Crystal & Space group & System & lab value & Method & Remark & Result \\
\hline
Hf₂ZrC₂N & P3m1, no. 156 & - & - & PET-OMAD-S (machine-learned potential) & - & shear modulus (Hill average) 163.0 GPa; Young's modulus (Hill average) 397.1 GPa; elastic constant C11 443.1 GPa; elastic constant C12 120.4 GPa; elastic constant C13 142.0 GPa; elastic constant C33 416.2 GPa \\
LaScO3 & P-6m2 & - & - & PBEsol & - & electron effective mass 0.52 electron masses \\
SrCAs₂ & R3̄m, no. 166 & - & - & rev-vdW-DF2 & - & lowest optical phonon at the zone centre (negative if imaginary) 72.04 cm⁻¹ \\
TaV2B6 & R-3m & - & - & PET-OMAD-S (machine-learned potential) & - & shear modulus (Hill average) 214.3 GPa; Young's modulus (Hill average) 505.3 GPa; highest zone-centre vibration of the computed cell 941.5 cm⁻¹; energy of mixing from TaB2 and VB2 in the P6/mmm structure 21.16 meV/atom; Poisson's ratio (Hill average) 0.179; longitudinal speed of sound in a polycrystal 8.367 km/s \\
AgRh & P4/mmm, no. 123 & - & - & LDA & doubtful & magnetic moment 0.13 μB per atom \\
B11 ZrAg & - & ε_[110] = +1.2%, uniaxial & - & MEAM (force field) & - & energy relative to the unstrained cell 1.159 meV/atom; uniaxial stress, positive in tension 1.541 GPa \\
CsCl-type MgLa & - & ε_[001] = -2%, uniaxial & - & AM05+SOC & - & density of states within about 0.2 eV of the Fermi level 0.994 states/eV per atom; mean Fermi velocity 3.670 10⁵ m/s \\
antifluorite Li2Se & Fm-3m & at 6 GPa & - & r2SCAN+D4 & - & calculated band gap 3.31 eV \\
AgInSn & R3m, no. 160 & - & - & PBEsol & - & elastic constant C44 0.92 GPa \\
zinc blende gallium arsenide & F4̄3m, no. 216 & -3% biaxial strain parallel to (111) & unstrained GaAs (F-43m): band gap 1.43 eV (bulk) & r2SCANh & - & calculated band gap 1.62 eV \\
anti-CdI2-type tantalum hemicarbide & - & ε_[0001] = +1%, uniaxial & - & PBE & doubtful & mean Fermi velocity 4.008 10⁵ m/s \\
strontium disilicide & R3̄m, no. 166 & - & SrSi2 (P4332): volume 23.26 Å³/atom (diffraction) & PBE & - & volume 25.1 Å³ per atom \\
TiTaC₂ & R3̄m, no. 166 & - & - & PBEsol & - & volume 10.4 Å³ per atom \\
GaAlN₂ & Pmc2₁, no. 26 & - & - & PBEsol & - & electron effective mass 0.25 electron masses \\
hexagonal close-packed lutetium & - & ε_[0001] = +2%, uniaxial & unstrained Lu (P63/mmc): resistivity 76.6 μΩ cm (in the basal plane, 295 K, handbook value), resistivity 34.7 μΩ cm (along c, 295 K, handbook value), electron–phonon coupling constant 0.31 & PBEsol & - & lowest optical phonon at the zone centre (negative if imaginary) 69.06 cm⁻¹; resistivity from phonons at 300 K (in the basal plane) 58.77 μΩ cm; resistivity from phonons at 300 K (along c) 28.89 μΩ cm; electron-phonon coupling constant λ 0.611; electrons' mean free path at 300 K 2.405 nm \\
rutile iridium oxide & - & - & volume 10.68 Å³/atom (diffraction) & r2SCAN & - & volume 10.6 Å³ per atom \\